First-principles data

formula & symmetry & system & theory & remark & result & experiment \\
\hline
CsCdYF$_6$ & P312 & - & r²SCAN & - & density 3.784 g/cm³; mean distance to the nearest neighbour 2.284 Å; lattice constant a 6.035 Å; lattice constant c 6.236 Å; mean distance from the Cs site to its 6 nearest neighbours 3.040 Å & - \\
In3GaSbAs3 & P3m1 & - & r²SCAN & - & density 5.503 g/cm³; mean distance to the nearest neighbour 2.605 Å; lattice constant a 4.311 Å; lattice constant c 14.26 Å; mean distance from the Sb site to its 4 nearest neighbours 2.765 Å & - \\
CaCu$_2$Sn & P4/mmm & - & r²SCAN & - & density 6.237 g/cm³; mean distance to the nearest neighbour 2.938 Å; lattice constant a 4.460 Å; lattice constant c 3.827 Å; mean distance from the Cu site to its 8 nearest neighbours 2.938 Å & - \\
BaLaAgO$_4$ & I4mm & - & r²SCAN & - & density 6.843 g/cm³; mean distance to the nearest neighbour 2.195 Å; lattice constant a 4.102 Å; lattice constant c 12.92 Å; mean distance from the Ag site to its 6 nearest neighbours 2.131 Å & - \\
SrTa$_2$Si$_2$C & P4/mmm & - & r²SCAN & - & density 8.034 g/cm³; mean distance to the nearest neighbour 2.380 Å; lattice constant a 4.278 Å; lattice constant c 5.846 Å; mean distance from the Ta site to its 2 nearest neighbours 2.139 Å & - \\
Mg$_5$Hg$_2$S$_6$Se & Imm2 & - & HSE & - & density 3.912 g/cm³; mean distance to the nearest neighbour 2.487 Å; lattice constant a 4.095 Å; lattice constant b 4.099 Å; lattice constant c 40.16 Å; mean distance from the Mg site to its 4 nearest neighbours 2.472 Å & - \\
Cu$_2$CoSiSe$_2$Te$_2$ & C2 & - & r²SCAN & not the ground state & density 5.590 g/cm³; mean distance to the nearest neighbour 2.416 Å; lattice constant a 12.69 Å; lattice constant b 5.725 Å; lattice constant c 5.706 Å; β of the conventional cell 116.0 ° & - \\
Fe$_2$CoPd & Cmmm & - & GGA-PBEsol & - & density 9.511 g/cm³; mean distance to the nearest neighbour 2.570 Å; lattice constant a 5.181 Å; lattice constant b 7.216 Å; lattice constant c 2.588 Å; mean distance from the Co site to its 12 nearest neighbours 2.577 Å & - \\
Mg2LaHgP3 & P63/mmc & - & r²SCAN & - & density 4.736 g/cm³; mean distance to the nearest neighbour 2.630 Å; lattice constant a 4.270 Å; lattice constant c 21.37 Å; mean distance from the Hg site to its 3 nearest neighbours 2.465 Å & - \\
RbCdInI$_6$ & P312 & - & r²SCAN & - & density 4.302 g/cm³; mean distance to the nearest neighbour 3.031 Å; lattice constant a 7.632 Å; lattice constant c 8.218 Å; mean distance from the I site to its 2 nearest neighbours 2.972 Å & - \\
SiSbH & R3m & - & r2SCAN+D3(BJ) & - & density 3.639 g/cm³; mean distance to the nearest neighbour 1.853 Å; lattice constant a 3.998 Å; mean distance from the Sb site to its 3 nearest neighbours 2.587 Å & - \\
MgInGa4Se8 & F-43m & - & r²SCAN & - & density 5.287 g/cm³; mean distance to the nearest neighbour 2.586 Å; lattice constant a 10.97 Å; mean distance from the Se site to its 4 nearest neighbours 2.617 Å & - \\
HgSnBiAs & I2$_1$2$_1$2$_1$ & - & r²SCAN & - & density 7.567 g/cm³; mean distance to the nearest neighbour 2.729 Å; lattice constant a 6.301 Å; lattice constant b 6.496 Å; lattice constant c 12.94 Å; mean distance from As to its 4 nearest neighbours 2.677 Å & - \\
HgNi & Pm-3m & biaxially strained by -0.75% in the (001) plane & r²SCAN & - & density 14.32 g/cm³; mean distance to the nearest neighbour 2.693 Å; shortest distance from Hg to its first shell of neighbours 2.693 Å; longest distance from Hg to its first shell of neighbours 2.693 Å; strain normal to the (001) plane 1.413 % & unstrained HgNi (AuCu (L1_0) type, P4/mmm): density 15.4 g/cm³ (X-ray density, X-ray diffraction) \\
Cs$_2$CaH$_4$ & I4/mmm & - & r²SCAN & - & density 3.146 g/cm³; mean distance to the nearest neighbour 2.545 Å; lattice constant a 4.590 Å; lattice constant c 15.53 Å; mean distance from the Ca site to its 6 nearest neighbours 2.296 Å & a = 4.597, c = 15.528 Å (diffraction) \\
MoSnS$_3$Se & C2/m & - & r²SCAN & - & density 4.667 g/cm³; mean distance to the nearest neighbour 2.464 Å; lattice constant a 13.01 Å; lattice constant b 6.829 Å; lattice constant c 7.544 Å; β of the conventional cell 124.1 ° & - \\
ZrS$_2$ & Fd-3m & - & r²SCAN & - & density 3.602 g/cm³; mean distance to the nearest neighbour 2.572 Å; lattice constant a 10.46 Å; mean distance from Zr to its 6 nearest neighbours 2.572 Å & ZrS2 (P-3m1): density 3.82 g/cm³ (pycnometry) \\
AlLaCu & P4/nmm & - & r²SCAN & - & density 5.984 g/cm³; mean distance to the nearest neighbour 2.745 Å; lattice constant a 4.231 Å; lattice constant c 7.114 Å; mean distance from the Al site to its 8 nearest neighbours 2.758 Å & - \\
KNa$_2$TlBr$_4$ & P2/m & - & HSE & - & density 3.936 g/cm³; mean distance to the nearest neighbour 3.113 Å; lattice constant a 7.725 Å; lattice constant b 4.460 Å; lattice constant c 7.890 Å; β of the conventional cell 109.0 ° & - \\
RhPtAl$_2$ & Cmmm & - & r²SCAN & - & density 10.57 g/cm³; mean distance to the nearest neighbour 2.626 Å; lattice constant a 5.753 Å; lattice constant b 6.510 Å; lattice constant c 2.952 Å; shortest distance from Rh to another atom 2.626 Å & - \\
Co2PdAl3 & P4/mmm & - & r²SCAN & - & density 6.887 g/cm³; mean distance to the nearest neighbour 2.490 Å; lattice constant a 2.807 Å; lattice constant c 9.340 Å; mean distance from the Pd site to its 8 nearest neighbours 2.662 Å & - \\
Sr$_3$As$_2$ & P-3m1 & - & GGA-PBEsol & - & density 4.322 g/cm³; mean distance to the nearest neighbour 3.135 Å; lattice constant a 5.212 Å; lattice constant c 6.741 Å; mean distance from the Sr site to its first shell of neighbours 3.348 Å & - \\
KNaGe$_2$H$_6$ & Pm & - & r²SCAN & - & density 2.269 g/cm³; mean distance to the nearest neighbour 1.807 Å; lattice constant a 4.738 Å; lattice constant b 5.263 Å; lattice constant c 6.549 Å; β of the conventional cell 107.1 ° & - \\
SrGeSb$_2$O$_8$ & C2/m & - & r²SCAN & - & density 5.156 g/cm³; mean distance to the nearest neighbour 1.923 Å; lattice constant a 8.170 Å; lattice constant b 5.651 Å; lattice constant c 7.430 Å; β of the conventional cell 93.14 ° & - \\
TbMn2B2 & I4/mmm & - & GGA-PBEsol & not the ground state & density 8.631 g/cm³; mean distance to the nearest neighbour 2.242 Å; lattice constant a 3.442 Å; lattice constant c 9.430 Å; mean distance from the Mn site to its 4 nearest neighbours 2.155 Å & - \\
B2 TiCo & Pm-3m & biaxially strained by +3% in the (110) plane & r²SCAN & - & density 6.409 g/cm³; mean distance to the nearest neighbour 2.577 Å; shortest distance from Ti to its first shell of neighbours 2.577 Å; longest distance from Ti to its first shell of neighbours 2.664 Å; strain normal to the (110) plane -2.116 % & - \\
IrRhPt10 & C2/m & - & r²SCAN & - & density 20.63 g/cm³; mean distance to the nearest neighbour 2.754 Å; lattice constant a 7.825 Å; lattice constant b 7.826 Å; lattice constant c 6.220 Å; β of the conventional cell 108.3 ° & - \\
MoHf$_{2}$CN$_{2}$ & Imm2 & - & GGA-PBEsol & - & density 12.21 g/cm³; mean distance to the nearest neighbour 2.188 Å; lattice constant a 3.152 Å; lattice constant b 4.468 Å; lattice constant c 9.518 Å; mean distance from the Mo site to its 6 nearest neighbours 2.250 Å & - \\
Al$_5$InAs$_6$ & P-31m & - & r²SCAN & - & density 5.092 g/cm³; mean distance to the nearest neighbour 2.639 Å; lattice constant a 6.588 Å; lattice constant c 6.067 Å; mean distance from Al to its 6 nearest neighbours 2.652 Å; mean distance from In to its 6 nearest neighbours 2.761 Å & - \\
Ta$_2$RhAu$_3$ & Pm & - & r²SCAN & - & density 17.56 g/cm³; mean distance to the nearest neighbour 2.771 Å; mean distance from Rh to its 12 nearest neighbours 2.860 Å; mean distance from Au to its 12 nearest neighbours 2.869 Å & - \\
La$_2$ScIn$_3$Te$_6$ & Cm & - & r²SCAN & - & density 5.510 g/cm³; mean distance to the nearest neighbour 3.100 Å; lattice constant a 7.808 Å; lattice constant b 13.50 Å; lattice constant c 8.603 Å; β of the conventional cell 107.7 ° & - \\
Sn$_3$TiS$_7$Te & P3m1 & - & rVV10 & - & density 4.399 g/cm³; mean distance to the nearest neighbour 2.607 Å; lattice constant a 3.717 Å; lattice constant c 23.86 Å; mean distance from the Ti site to its 3 nearest neighbours 2.437 Å & - \\